Compound & Symmetry & System & Functional & Remark & Result & lab value \\
\hline
InNiSn & F-43m & - & r2SCAN & without LO-TO splitting & highest phonon wavenumber at q = 0 (without LO–TO splitting) 179 cm^-1 & - \\
YSc$_{2}$GaN$_{4}$ & Cmmm & -2.4% (001) biaxial strain, out-of-plane dimension fixed & HSE06 & - & theoretical smallest valence-to-conduction band gap at the same k-point 1.392 eV & - \\
rutile titanium(IV) oxide & - & - & GFN1-xTB (tight binding) & - & mean atomic volume 9.3 Å3/atom & volume = 10.38 Å³/atom (diffraction) \\
Rb$_{2}$Mg$_{2}$SbBi & P4mm & - & r²SCAN+rVV10 & - & direction-averaged hole mass m$_{h}$ (harmonic mean) 0.473 mₑ & - \\